- Cu2ZnTiS4 (I-42m): vdW-DF-cx (remark: without LO-TO splitting) ω_max(Γ) 416 cm^-1
- CoAl3 (P4/mmm), +1.6% biaxial strain in the (001) plane: DFT (LDA) (remark: without LO-TO splitting) ω_max(Γ) 318 cm^-1
- stishovite (SiO2) (P42/mnm), at p = 4 GPa: DFT-PBEsol (remark: without LO-TO splitting) ω_max(Γ) 943 cm^-1; vs measured: SiO2 (rutile (stishovite), P42/mnm) at ambient pressure: highest zone-centre phonon = 967 cm⁻¹ (Raman scattering)
- Cu2CrSnS4 (I-42m): DFT-PBE (remark: without LO-TO splitting) ω_max(Γ) 360 cm^-1
- ordered Nb0.5Ta0.5C (P4/mmm): DFT-PBEsol (remark: without LO-TO splitting) ω_max(Γ) 617 cm^-1
- ordered Ga0.5Al0.5As0.5Sb0.5 (R3m): DFT-PBE (remark: without LO-TO splitting) ω_max(Γ) 310 cm^-1
- FeAlO3 (R32), at 6 GPa: rigid-ion Morse (force field) (remark: without LO-TO splitting) ω_max(Γ) 915 cm^-1
- ZnAl6SiN8 (Pm), ε_biax = +1.5% in the (010) plane, all other strains zero: DFT-PBE (remark: without LO-TO splitting) ω_max(Γ) 823 cm^-1
- HfV3Si4 (Pm): PET-OMAD-S (machine-learned potential) (remark: without LO-TO splitting) ω_max(Γ) 475 cm^-1
- WSe2, 2D form, strained +2% along both in-plane axes: GFN1-xTB (tight binding) (remark: without LO-TO splitting) ω_max(Γ) 302 cm^-1
- C, 2D form, uniaxial strain εyy = +2%, y in-plane and ⊥ shortest lattice vector: LCBOP (force field) (remark: without LO-TO splitting) ω_max(Γ) 1491 cm^-1
- SbAsSe2Te, 2D form: DFT-PBEsol (remark: without LO-TO splitting) ω_max(Γ) 221 cm^-1